* Cu2AgZn [P4/mmm]: PBEsol average volume per atom 13.2 Å³ per atom
* CrSnS2 [R-3m]: MACE-MPA-0 (machine-learned potential) (remark: not the ground state) formation energy from the elements -0.52 eV per atom
* In2AlP2As [I-4m2]: PBEsol lowest zone-centre optic mode frequency (negative when imaginary) 55.35 cm-1
* Cu₂InGaSe₄ [I4̄2m]: HSE06 average volume per atom 23.4 Å³ per atom
* Cs₂AuAs [Cmcm], at 8 GPa: rSCAN average volume per atom 29.0 Å³ per atom
* RbKZnO₂ [I4mm]: LDA calculated band gap 1.99 eV
* La₂PdAgGe₂ [P6̄m2]: r2SCAN formation energy from the elements -0.86 eV per atom
* K₂CaIBr₃ [Cm], +3% uniaxial strain along [010]: PBEsol static k value 8.0
* RbCdYBr₅Cl [P1]: r2SCAN maximum first-shell bond length around yttrium 2.813 Å
* Na₂CuPS₄ [I4̄]: LDA mean high-frequency relative permittivity 5.883, long-wavelength refractive index n∞ averaged over polarisation directions 2.425, optical anisotropy Δn (ne − no) -0.097
* LiIn₂AsS₂ [I4̄m2]: PBEsol formation energy from the elements -0.67 eV per atom
* Be₅Cu [F4̄3m]: MACE-MPA-0 (machine-learned potential) formation energy from the elements -0.07 eV per atom
* SrAuZn₂Ga [I4mm]: HSE06 (remark: doubtful: it includes the strain energy of another functional's geometry) formation energy from the elements -0.43 eV per atom
* TiNbMoGe [P4mm]: MS0 formation energy from the elements -0.38 eV per atom
* La₂TiNbGe₂ [P4̄m2], on the lattice of Y2TiNbGe2: PBEsol density of states within about 0.2 eV of the Fermi energy 0.801 states/eV per atom
* InSnO₃ [P3̄1m]: rVV10 Debye temperature from elastic constants 278.5 K
* MgCd₂Hg₃Te₆ [P3m1]: PBEsol (remark: doubtful) lattice thermal conductivity κL along c at room temperature 1.080 W/m·K
* RaNaSF [P4/nmm]: r2SCAN calculated minimum vertical band gap 3.553 eV
* CsKLi₂ZrTe₄ [P2]: PBEsol formation energy from the elements -1.00 eV per atom
* Sc₂S₃ [R3̄], at 2 GPa: PBEsol (remark: without LO-TO splitting) maximum zone-center phonon frequency (no LO-TO splitting) 362 cm-1
* TaNbRh2In [Cmcm]: PET-OMat-S (machine-learned potential) aggregate shear-wave velocity VS 1.807 km s⁻¹, Debye temperature from elastic constants 235.1 K
* Mo₂OF₈ [C2/m]: rVV10 (remark: doubtful: the cells may be in different spin or electronic states, so their differences needn't come from the stated change) frequency of the highest optical mode at Γ in the computed cell 704.2 cm-1
* chalcopyrite CuGaTe2 [I-42d], -3% uniaxial strain along [110]: r2SCAN (remark: without LO-TO splitting) maximum zone-center phonon frequency (no LO-TO splitting) 211 cm-1
* α-SnS [Pnma], -3.6% biaxial strain in the (010) plane: MACE-MPA-0 (machine-learned potential) average volume per atom 24.9 Å³ per atom [observed: unstrained SnS (Pnma): volume 24.19 Å³/atom (diffraction)]
* HfV₅Sn₂ [P4̄m2]: r2SCAN average volume per atom 16.1 Å³ per atom
* Ag₅BrI₄ [I4/mmm], -2% biaxial strain in the (110) plane: PBEsol (remark: without LO-TO splitting) maximum zone-center phonon frequency (no LO-TO splitting) 141 cm-1
* InGa₂BPN₃ [Cm]: PBEsol lowest zone-centre optic mode frequency (negative when imaginary) -465.2 cm-1
* Mg4IrCuIn2 [P-6m2]: SG4 calculated band gap 0.00 eV
* Ti₂W₂GeSi [P4mm]: PBEsol (remark: without LO-TO splitting) maximum zone-center phonon frequency (no LO-TO splitting) 385 cm-1
* Ti₄SnGeAs₂Te₄ [I4̄2m], at 1.5 GPa: BEEF-vdW density of states within about 0.4 eV of the Fermi energy 0.599 states/eV per atom
* CdHg₃ZnTe₅ [Imm2], at 2 GPa: PBEsol (remark: without LO-TO splitting) maximum zone-center phonon frequency (no LO-TO splitting) 181 cm-1
* K₂Ba₂BiSb [P4̄m2]: HSE06 formation energy from the elements -0.86 eV per atom